Computed values

| Compound | Space group | Case | Functional | Volume [Å³ per atom] | experimental value |
|---|---|---|---|---|---|
| GaBN2 | #25 | - | r2SCAN+rVV10 | 11.1 | - |
| ZnTe | #181 | - | GGA-PBEsol | 25.2 | ZnTe (F-43m): volume 28.08 Å³/atom (diffraction) |
| Sc2PbSnO6 | #25 | - | GGA-PBEsol | 15.8 | - |
| Mg2Cd4ZnS7 | #166 | +1% biaxial strain parallel to (0001) | GGA-PBE | 19.6 | - |
| SrCaFeNbO6 | #216 | - | MACE-MPA-0 (machine-learned potential) | 12.9 | - |
| TaWSe4 | #164 | - | PBE+D3(BJ) | 20.6 | - |
| rutile MgF2 | - | - | r²SCAN | 10.7 | volume 10.73 Å³/atom (diffraction) |
| Cs2AgBiBr6 | P4/mmm | P4/mmm order with 33% unlike pairs | SevenNet-0+D3(BJ) (machine-learned potential) | 37.0 | - |
| Zn4S3O | #215 | - | PBE+D4 | 17.5 | - |
| Pd6Ge2Si | #174 | - | SevenNet-l3i5 (machine-learned potential) | 15.3 | - |
| La2NiSiO6 | #2 | - | SevenNet-l3i5 (machine-learned potential) | 11.4 | - |
| ordered GaP0.25As0.25Sb0.5 | #6 | uniaxial strain ∥ [100]: -2.4% | r²SCAN | 24.8 | - |
| Na4Mg2SeS3 | Fmm2 | +4.5% uniaxial strain along [010] | PET-OMat-S (machine-learned potential) | 26.6 | - |
| Co6AgNi | #187 | - | PET-OMat-S (machine-learned potential) | 11.7 | - |
| NaGaSSe | #160 | - | PBE+D3(BJ) | 23.5 | - |
| ReNb | #221 | at p = 4 GPa | LAK | 16.7 | - |